Crystal; Symmetry; Case; measured; Method; Calculated VBM–CBM gap [eV]
SiCl3; C2/m; +2.25% shear, axes [010] and [100]; -; HSE06@PBE; 6.1
Ge2Zn3As2O2; I4/mmm; -; -; DFT (PBEsol); 0.0
SiO2; C2/c; -; SiO2 (phase not stated): band gap = 9.0 eV (indirect); DFT (r2SCAN); 6.4
TaMo3S5Se3; Pm; +1.5% axial strain along [001] at fixed cross-section; -; optB88-vdW; 0.0
TlSe-type TlInS2; -; +1.5% shear, axes [001] and [100]; unstrained TlInS2 (monoclinic layered, C2/c): band gap = 2.23 eV (300 K, optical measurements); GW (G0W0@PBEsol); 1.6
Y3Au3Sb4; I-43d; (001) in-plane biaxial strain of +2.4%; -; DFT (PBEsol); 0.5
TiSSe; P2/m; -; -; r²SCAN+rVV10; 0.0
TiGeO4; F-43m; at 6 GPa; -; GW (G0W0@PBE); 7.1
Cu3Au-type TiZn3; -; lattice fixed to that of VZn3; -; DFT (PBE); 0.0
KH2PO3S; Cm; -; -; GW (G0W0@PBE); 7.4
InAlO3; R32; on the lattice of InGaO3; -; DFT-LDA; 2.1
Zn2HfSnN4; Pc; -; -; HSEsol; 2.3